hybrid DFT (HSE06) predicts that tetragonal yttrium dicarbide [I4/mmm] has a volume of 13.8 Å³ per atom. Experiment gives it a volume of 13.95 Å³/atom (diffraction).

hybrid DFT (HSE06) predicts that WMoC2 [P-6m2] has a density of states within about 0.2 eV of the Fermi level of 0.127 states/eV per atom, a shear modulus (Hill average) of 292.9 GPa, a Young's modulus (Hill average) of 708.9 GPa, an elastic constant C11 of 727.2 GPa, an elastic constant C12 of 255.3 GPa and an elastic constant C13 of 179.3 GPa.

SevenNet-l3i5 (machine-learned potential) gives MnRu2Al3 [P4/mmm] a lowest optical phonon at the zone centre (negative if imaginary) of 88.66 cm⁻¹.

hybrid DFT (HSE06) gives BiPbSbB2O7 [R3] (at the lattice parameters of BaBiSbB2O7) a mean distance to the nearest neighbour of 1.667 Å and a mean distance from the Pb site to its 6 nearest neighbours of 2.700 Å.

vdW-DF2 gives Al5Co4Ta [P4/mmm] (biaxial ε∥ = +1%, (001) plane) a volume of 13.3 Å³ per atom.

r2SCAN+D3(BJ) predicts that H3Se2 [P1] has a volume of 16.4 Å³ per atom.

vdW-DF-C09 gives Sr2CPNIBr [Pm] a computed band gap of 2.93 eV.

rev-vdW-DF2 predicts that ZrMo2O8 (zirconium molybdate) [C2/m] (uniaxial strain ε = -0.8% along [001]) has a volume of 14.9 Å³ per atom. In experiments on unstrained ZrMo2O8 (C2/c), the volume is 13.00 Å³/atom (diffraction).

HSE06+D3(BJ) gives C4H6N2Te2Ge [Pmmn] (at a pressure of 1 GPa) a computed smallest direct gap of 3.207 eV.

N12 gives Pd2TiZrSi2 [P-4m2] a computed smallest direct gap of 0.647 eV.

GLLB-SC gives Ca3PbSe4 [P4/mmm] a mean electron effective mass of 0.19 electron masses.

mBEEF gives YB6 [Pm-3m] (+1% uniaxial strain along [111]) a density of states within about 0.2 eV of the Fermi level of 0.118 states/eV per atom, an energy relative to the unstrained cell of 0.283 meV/atom and a uniaxial stress, positive in tension of 1.004 GPa.

PET-OMAD-S (machine-learned potential) predicts that Hf6C [P-31m] has a bulk modulus of 107 GPa.

r2SCAN+D3(BJ) predicts that C10H14MgN4O8 [P-1] (biaxial ε∥ = +1.5%, (001) plane) has a computed smallest direct gap of 3.551 eV.

DFT (LDA) gives IrPtGe2Si2 [R-3m] (+2.4% biaxial strain in the (0001) plane) a density of states within about 0.2 eV of the Fermi level of 0.253 states/eV per atom.

PET-OMat-S (machine-learned potential) gives Pd5Eu [P6/mmm] a volume of 18.7 Å³ per atom.